DFT results

According to DFT-PBE, La2 Sb1 (#139) has a cell volume per atom of 32.9 Å³ per atom. Measurements on it find a volume of 32.32 Å³/atom (diffraction).
According to r2SCAN+D4, Mo2Te3S (P-1) has a cell volume per atom of 24.7 Å³ per atom.
According to rev-vdW-DF2, NbOI2 (niobium oxide diiodide) (#5) has a cell volume per atom of 27.1 Å³ per atom.
At the DFT-r2SCAN level, Li2NiAs (P4/nmm) shows a cell volume per atom of 12.5 Å³ per atom.
At the r2SCAN+rVV10 level, Li1 Na2 Sb1 (#216) shows a cell volume per atom of 22.7 Å³ per atom.
At the r2SCAN+U level, Fe3 O5 (#2) shows a cell volume per atom of 10.1 Å³ per atom.
According to r2SCAN+rVV10, Bi1 Eu1 Pt1 (#216) has a cell volume per atom of 26.5 Å³ per atom.
According to DFT-r2SCAN, Li2GeO3 (lithium metagermanate) (#14) has a cell volume per atom of 10.7 Å³ per atom. When Li2GeO3 (Cmc21) is measured, the volume is 10.66 Å³/atom (diffraction).
At the DFT-PBE level, SnS (tin(II) sulfide) (#198) shows a cell volume per atom of 27.7 Å³ per atom. As measured, SnS (Pnma) has a volume of 24.31 Å³/atom (diffraction).
According to DFT-r2SCAN, Co3 Mn1 Sn2 Ti1 (#160) has a cell volume per atom of 15.1 Å³ per atom.
According to DFT-PBE, Eu1 Gd2 S4 (#122) has a cell volume per atom of 22.0 Å³ per atom.
At the r2SCAN+rVV10 level, C6 Ca2 S1 (#166) shows a cell volume per atom of 13.3 Å³ per atom.
At the r2SCAN+rVV10 level, CsCrCl3 (cesium chromium trichloride) (#221) shows a cell volume per atom of 25.0 Å³ per atom. When CsCrCl3 (P63mc) is measured, the volume is 28.38 Å³/atom (diffraction).
According to r2SCAN+rVV10, I3 Ra5 Sb1 Sn1 (#8) has a cell volume per atom of 49.2 Å³ per atom.
At the DFT-r2SCAN level, Ga1 Mg1 Rh1 (#62) (no spin) shows a cell volume per atom of 16.4 Å³ per atom.
At the r2SCAN+rVV10 level, Cs2 K1 P1 (#59) shows a cell volume per atom of 37.5 Å³ per atom.